Calculations on Zn2MgTe3 (#8) (ε_[100] = +1%, uniaxial) with PBEsol0 yield a theoretical lowest direct band-gap energy E_dir of 2.710 eV.
With mBJ, we obtain for hafnia (#12) a theoretical lowest direct band-gap energy E_dir of 6.720 eV. Measurements on HfO2 (phase not stated) find a smallest direct gap of 5.9 eV.
With DFT (PBEsol), we obtain for Lu2YF9 (#164) (ε_[11-20] = +1%, uniaxial) (remark: doubtful) a theoretical lowest direct band-gap energy E_dir of 6.886 eV.
With PBE+D3(BJ), we obtain for ScAuCl4 (#12) (under 1.5 GPa pressure) a theoretical lowest direct band-gap energy E_dir of 1.013 eV.
Calculations on wurtzite lithium bromide with B3PW91 yield a theoretical lowest direct band-gap energy E_dir of 6.599 eV. In the lab, LiBr (rock salt, Fm-3m) shows a band gap of 7.6 eV (mostly low-temperature values).
With GW (G0W0@PBEsol), we obtain for Hf2ZrTiS8 (P-42m) a theoretical lowest direct band-gap energy E_dir of 1.226 eV.
With HSE06 hybrid DFT, we obtain for Pb2SSe (R-3m) a theoretical lowest direct band-gap energy E_dir of 0.895 eV. As measured, PbS0.5Se0.5 (alloy, Fm-3m) has a band gap of 0.33 eV (300 K).
Calculations on ordered InSe0.5S0.5 (#31) (-0.8% biaxial strain parallel to (001)) with mBJ yield a theoretical lowest direct band-gap energy E_dir of 2.148 eV.
Calculations on Al3AsSb2 (#156) (-3% biaxial strain in (10-10), no Poisson relaxation) with PBE+D3 yield a theoretical lowest direct band-gap energy E_dir of 0.427 eV.
With r2SCAN meta-GGA, we obtain for zinc-blende AlAs (F-43m) (-4.5% biaxial strain in the (001) plane, other dimensions held) a theoretical lowest direct band-gap energy E_dir of 3.318 eV. In experiments on unstrained AlAs (F-43m), the smallest direct gap is 3.02 eV (300 K).
With B3LYP, we obtain for ZrSiO4 (F-43m) (at 5 GPa) a theoretical lowest direct band-gap energy E_dir of 6.687 eV.
With HSE06 hybrid DFT, we obtain for TlGaSeTe (Cm) a theoretical lowest direct band-gap energy E_dir of 0.569 eV.
Calculations on a 2D form of BeMgCl4 with DFT (PBE) yield a theoretical lowest direct band-gap energy E_dir of 5.868 eV.
With PBE0@PBE, we obtain for ordered Sr0.5Ca1.5ZnAs2 (#38) a theoretical lowest direct band-gap energy E_dir of 1.765 eV.
With HSE06 hybrid DFT, we obtain for calcium selenide (#225) (lattice fixed to that of CaS) a theoretical lowest direct band-gap energy E_dir of 3.932 eV. As measured, unstrained CaSe (NaCl type, Fm-3m) has a smallest direct gap of 4.9 eV (single crystal, 2 K, direct gap at X point).
Calculations on CdBi2S4 (#122) with HSE06 hybrid DFT yield a theoretical lowest direct band-gap energy E_dir of 1.893 eV.